First-principles data

Ni | PW91 | volume: 10.9 Å³ per atom; vs experimental value: volume = 10.94 Å³/atom (diffraction)
KCrGe$_3$O$_8$ (P$\bar{1}$, #2) | PBE+U | volume: 14.4 Å³ per atom
K$_4$CdP$_2$ (R$\bar{3}$m, #166) | SevenNet-l3i5 (machine-learned potential) | volume: 36.6 Å³ per atom
α-Ta$_2$C, -1% (0001) biaxial strain | DFT-PBE | volume: 13.8 Å³ per atom; vs experimental value: unstrained Ta2C (P-3m1): volume = 13.77 Å³/atom (293 K, diffraction)